Within HISS, Ta5Mn4Ni (P4/mmm) is found to have a volume per atom of 14 Å^3/atom.

Ti2RuNiBi2 (I-42d) (+1.6% biaxial strain in the (001) plane) was studied in DFT (PBEsol), where its volume per atom equals 19 Å^3/atom.

Within DFT (r2SCAN), Ta8Co2AlGa (P422) (-3% biaxial strain in the (001) plane) is found to have a DOS within ~0.4 eV of E_F of 0.708 states/eV per atom, an E_strain of 41.93 meV atom⁻¹ and a direction-averaged in-plane stress σ_ip (positive for tension) of -14.14 GPa.

Within PBEsol+DMFT, YNiS3 (Pnma) is found to have a maximum PM-phase persistent d-shell moment of 0.116 μB, a highest instantaneous on-site magnetic moment of the d electrons of 1.012 μB and a ratio of the quasiparticle effective mass to the band mass of 1.174.

C6Br6 (P21/c) (on the lattice of C6I6) was studied in rVV10 (remark: doubtful), where its hole conductivity effective mass (directional harmonic mean) equals 2.146 m_0.

Within HISS, C6H7NSe3 (P21/m) is found to have a conduction-band effective mass of 1.39 m_0.

Cr3MnSe8 (R-3m) was studied in r2SCAN+rVV10, where its lattice constant a equals 6.997 Å, its lattice constant c equals 17.83 Å, its ρ equals 5.553 g cm⁻³ and its average nearest-neighbour interatomic distance equals 2.480 Å.

WPt7 (Fm-3m) was studied in PET-OMat-S (machine-learned potential), where its E_f equals -0.1 eV per atom.

When HfN (Fm-3m) is measured, the volume is 11.53 Å³/atom (diffraction). δ-HfN was studied in DFT (r2SCAN), where its volume per atom equals 12 Å^3/atom.

Within HSE06+D3(BJ), C6H5ClN2O2 (Pc) is found to have a computed lowest direct band-gap energy E_dir of 2.465 eV.

LiGaSnSe4 (Aem2) was studied in vdW-DF-cx (remark: doubtful: it includes the strain energy of another functional's geometry), where its energy relative to the ordered I-4 structure equals 42.33 meV atom⁻¹.

Within DD-RSH-CAM, In2Hf2O7 (C2/m) is found to have a computed lowest direct band-gap energy E_dir of 5.843 eV.

CFN (Pmmn) (at 1.5 GPa) was studied in r2SCAN+D3(BJ), where its lowest ω_opt(Γ) (< 0 if imaginary) equals 46.37 cm-1.

Within SOGGA, MgCdHg2Se4 (P3m1) (-1% biaxial strain in the (0001) plane) is found to have an E_strain of 1.453 meV atom⁻¹ and a direction-averaged in-plane stress σ_ip (positive for tension) of -0.800 GPa.

Within DFT (PBEsol), ordered Sc0.5In0.5N (P3m1) is found to have a volume per atom of 15 Å^3/atom.

Within optPBE-vdW, WCrNi (Imma) (+2% biaxial strain in the (010) plane) is found to have a computed band-gap energy of 0.0 eV.

When V2O5 (Pmmn) is measured, the formation enthalpy is -1552 kJ/mol (298 K). alpha-V2O5 (Pmmn) was studied in HSE06+D3(BJ), where its E_f equals -2.3 eV per atom.

Fe4IrAl5 (P4/mmm) (-0.8% biaxial strain in the (001) plane) was studied in MGGAC, where its total magnetic moment per atom equals 0.7 μ_B/atom.

Pb4CdS5 (I4) was studied in LAK, where its computed lowest direct band-gap energy E_dir equals 1.844 eV.

Within MACE-MPA-0 (machine-learned potential), GdYO4 (Cm) (remark: without LO-TO splitting) is found to have a highest-frequency Γ mode without LO–TO splitting of 873 cm-1.

Mg4SSe2Te (C2) was studied in SevenNet-l3i5 (machine-learned potential), where its incompressibility equals 42 GPa.

Within CHGNet 0.3.0 (machine-learned potential), TiMnFePt (Pmmm) (-2.4% uniaxial strain along [001]) is found to have an E_strain of 2.090 meV atom⁻¹ and an axial stress under uniaxial loading (tensile positive) of -1.724 GPa.

Pd2CuSn (Pmmn) was studied in DFT (r2SCAN), where its DOS within ~0.4 eV of E_F equals 0.364 states/eV per atom.

Sc6Cu2ZnAg3 (I4mm) was studied in hybrid DFT (HSE06), where its computed band-gap energy equals 0.0 eV.